We ran r2SCAN meta-GGA on LiSr2MgSn2 (space group P2_1/c, no. 14) and found that its bulk modulus B is 35 GPa.
When Mo2(PO4)(P2O7) (space group C2, no. 5) is calculated with r²SCAN+U, the bulk modulus B is 80 GPa.
We ran r²SCAN+rVV10 on NiAs-type CuSn (space group P63/mmc) and found that its bulk modulus B is 95 GPa.
We ran r2SCAN meta-GGA on TbPd5Ge (space group P4/mmm, no. 123) and found that its bulk modulus B is 148 GPa.
When LiRu3Al4 (space group Im-3m) is calculated with r2SCAN meta-GGA, the bulk modulus B is 179 GPa.
We ran DFT (PBEsol) on La4Ru (space group I4_1/amd, no. 141) and found that its bulk modulus B is 34 GPa.
In experiments on SrZrO3 (Pnma), the bulk modulus is 157 GPa (powder, quoted from McKnight et al. and Knight and Bull). When SrZrO3 (space group Pnma, no. 62) is calculated with r2SCAN meta-GGA, the bulk modulus B is 160 GPa.
When Y24Cu7CrO48 (space group P-1, no. 2) is calculated with r²SCAN+U, the bulk modulus B is 150 GPa.
We ran r²SCAN+rVV10 on Sr2TcO4 (space group I4/mmm) and found that its bulk modulus B is 146 GPa.
We ran r2SCAN meta-GGA on Ni4Al (space group I4/m, no. 87) and found that its bulk modulus B is 201 GPa.
When MnNiP2 (space group Pmc2_1, no. 26) (no spin) is calculated with r2SCAN meta-GGA, the bulk modulus B is 191 GPa.
When Zr2CoCuSn2 (space group I-42d, no. 122) is calculated with r2SCAN meta-GGA, the bulk modulus B is 126 GPa.
We ran r2SCAN meta-GGA on Hf4Al3 (space group P6/mmm, no. 191) and found that its bulk modulus B is 122 GPa.
We ran r2SCAN meta-GGA on Li2ScIn2 (space group I4/mmm, no. 139) and found that its bulk modulus B is 41 GPa.
We ran r2SCAN meta-GGA on La2Pd6Zn (space group P-3m1) and found that its bulk modulus B is 115 GPa.
We ran r²SCAN+rVV10 on Sr2P2Se6 (space group P2_1/c, no. 14) and found that its bulk modulus B is 33 GPa.